Simulation summary

GaGe5 (P-3m1) by HSE06 → computed band gap 0.0 eV
MnPd2Pb (Fm-3m, no. 225), with the lattice vectors of MnPd2Sn by r2SCAN → mean distance to the nearest neighbour 2.767 Å, mean distance from the Pb site to its 8 nearest neighbours 2.767 Å
ordered Na0.5Li1.5O (P-4m2, no. 115) by RPA@r²SCAN (remark: doubtful: it includes the strain energy of another functional's geometry) → energy of formation -1.8 eV per atom
CdInAlSe4 (I-4, no. 82) by WC → computed band gap 1.3 eV
YNiAl2 (Cmcm) by PET-OMat-S (machine-learned potential) → energy of formation -0.6 eV per atom
SrSiN2 (I-42d, no. 122) by TM → volume 13 Å³ per atom [experimental value: SrSiN2 (P21/c): volume = 13.81 Å³/atom (diffraction)]
Sr4MgAsP7 (Cm, no. 8) by r2SCAN → highest zone-centre vibration of the computed cell 481.0 cm⁻¹, energy of mixing from Sr5AsP7 and Mg5AsP7 in the Cm structure 4.595 meV/atom
Pb3Zn2Se5 (R3m, no. 160) by r²SCAN+rVV10 → hole mass (harmonic mean over directions) 0.601 m_e
ScRh3 (P63/mmc) by MACE-MPA-0 (machine-learned potential) → elastic constant C44 54.11 GPa, Poisson's ratio (Hill average) 0.325, longitudinal speed of sound in a polycrystal 5.293 km/s, transverse speed of sound in a polycrystal 2.698 km/s, elastic Debye temperature 362.9 K
ordered PbSe0.5Te0.5 (R-3m, no. 166), (0001)-plane biaxial strain: +1.5% by CHGNet 0.3.0 (machine-learned potential) → volume 33 Å³ per atom
YWN3 (R3c, no. 161) by LDA → mean electronic relative permittivity 12.53, long-wavelength refractive index (mean over directions) 3.539
Ta2Ti2MoP5 (P-6m2, no. 187) by HSE06 → computed band gap 0.0 eV